First-principles data

- Chevrel-phase MgMo3Se4 [P-1]: r2SCAN net moment 0.0 μB per atom
- Sb8Se3S9 [P-1]: HSE06+D3 calculated least direct gap 1.63 eV, calculated band gap with spin-orbit coupling 1.53 eV, density 5.28 g/cm³, energy above competing phases 3 meV/atom
- Lu2GeI2 [R-3m]: r²SCAN+D4 shear modulus 16 GPa, Young's modulus 40 GPa
- Li3SnGe2 [I41/a], (001) surface: r²SCAN+rVV10 work function 4.0 eV
- RhSr2 [I4/mcm]: r2SCAN calculated band gap 0.0 eV
- Ta2PaB3O12 [C2/c]: r2SCAN density 8.09 g/cm³, energy above competing phases 183 meV/atom, cohesive energy 7.04 eV/atom
- In5Se2S4 [R-3m]: r2SCAN energy of formation -0.6 eV per atom
- GaCsSb4(102) surface [Pnma]: r2SCAN (remark: may be polar) surface energy 0.5 J/m²
- G-type Nd2Si2O7 [P21/c]: HSE06 (remark: 4f levels left out) calculated band gap 6.9 eV
- Al4GaP5 [Cmc2_1]: HSE06 energy of formation -0.7 eV per atom
- CuSe [P-3m1]: r2SCAN energy of formation -0.2 eV per atom [lab value: CuSe (P63/mmc): formation enthalpy = -39.6 kJ/mol, or -0.205 eV per atom (at 298 K, by calorimetry)]
- AgNa2PS4 [I-4]: r²SCAN with the gap of HSE06, with independent particles film's extinction coefficient k at 193 nm 1.39, film's refractive index n at 193 nm 2.31
- Be6SiO8 [P-42m], temperature: 300: r2SCAN lattice thermal conductivity along c at 300 K by the Boltzmann equation in r2SCAN 107.69 W/(m K)
- Hg2Se5 [C2]: r²SCAN+rVV10 volume 26 Å³ per atom
- MgVO2 [R-3m], temperature: 300: Boltzmann equation in r²SCAN+U (remark: without scattering by spins) mean lattice thermal conductivity in r2SCAN+U at 300 K 37.2 W/(m K), lattice thermal conductivity in its worst direction at 300 K by the Boltzmann equation in r2SCAN+U 30.73 W/(m K), ratio of the best direction's lattice thermal conductivity to the worst's at 300 K by the Boltzmann equation in r2SCAN+U 1.31
- LiGa2Al4SnAs7 [R3m]: HSE06 calculated least direct gap 1.59 eV
- ZnTa2C [P6_3/mmc]: r2SCAN energy of formation -0.4 eV per atom
- AlAgGeTe4 [I-4]: HSE06+D3 energy of formation -0.2 eV per atom
- GeNb3O3Br8F [P1]: r2SCAN energy of formation -1.6 eV per atom
- AlNi2Si3 [R3m]: r2SCAN bulk modulus 165 GPa
- MoIn2N4 [Fd-3m]: r²SCAN+rVV10 shear modulus 90 GPa, Young's modulus 235 GPa
- Au2Pd7Y3 [Cmmm], spin-orbit: if heavy: the Boltzmann equation for a metal (on r²SCAN's electron-phonon coupling, with PBEsol's spin-orbit correction) phonon-limited resistivity at 300 K in r2SCAN, with any correction for spin-orbit coupling 6.62 μΩ cm, phonon-limited resistivity at 300 K along the best direction in r2SCAN, with any correction for spin-orbit coupling 5.82 μΩ cm, ratio of the highest to the lowest resistivity by direction in r2SCAN, with any correction for spin-orbit coupling 1.25, mean free path of electrons at 300 K in r2SCAN, with any correction for spin-orbit coupling 52.0 nm, Drude lifetime of the electrons at 300 K in r2SCAN, with any correction for spin-orbit coupling 60.8 fs, resistivity at 300 K of a square wire 8 nm wide in r2SCAN, with any correction for spin-orbit coupling 23.6 μΩ cm
- SnAlInMgSb4(110) surface [I-4]: r2SCAN surface energy 0.5 J/m²
- Mg23Sr6Li(211) surface [Fm-3m]: r2SCAN surface energy 0.7 J/m²
- TiGaLaBaO6 [F-43m]: r²SCANh electronic permittivity 4.84, lowest optical vibration at Γ -141 cm⁻¹, highest vibration at Γ, with the longitudinal shift 794 cm⁻¹
- ZnAgLaTeO6(10-1) surface [P2_1]: r2SCAN (remark: perhaps lowered by a distortion) surface energy 0.8 J/m²
- Ni3Si2 [Pmmn]: r2SCAN net moment 0.0 μB per atom
- PdPtS2 [P42/m], temperature: 300: Boltzmann equation in PET-MAD, on a structure that the potential relaxed and DFT didn't share of the lattice thermal conductivity that is tunnelling between modes at 300 K by the Boltzmann equation in a learned potential 0.38 %, share of the heat-carrying phonons' scattering that is by four-phonon collisions at 300 K by the Boltzmann equation in a learned potential 8.4 %, free path beyond which half of the heat is carried at 300 K by the Boltzmann equation in a learned potential 140.0 nm, lattice thermal conductivity along a at 300 K by the Boltzmann equation in a learned potential 24.38 W/(m K), lattice thermal conductivity along b at 300 K by the Boltzmann equation in a learned potential 24.38 W/(m K), lattice thermal conductivity along c at 300 K by the Boltzmann equation in a learned potential 19.18 W/(m K)
- ZnBe6Cu6 [I4/mmm]: r2SCAN spin polarisation of the current, negative for the minority spin 0.00 %, lowest plasma frequency of any direction 7.77 eV, highest plasma frequency of any direction 8.59 eV, resistivity times mean free path 7.8 10⁻¹⁶ Ω m², resistivity times mean free path, along the best axis 7.2 10⁻¹⁶ Ω m², resistivity times mean free path, along the worst axis 9.5 10⁻¹⁶ Ω m²
- Tl2ScInS4 [P-3m1]: G0W0@r²SCAN (with r²SCAN's spin-orbit coupling added) calculated least direct gap by G0W0 with spin-orbit coupling 2.79 eV, calculated excess of the least direct gap over the band gap by G0W0 with spin-orbit coupling 1.54 eV
- LiTaCo2 [Fm-3m]: r2SCAN shear modulus 75 GPa, Young's modulus 192 GPa
- RuPdAl2 [P4/mmm]: r2SCAN bulk modulus 202 GPa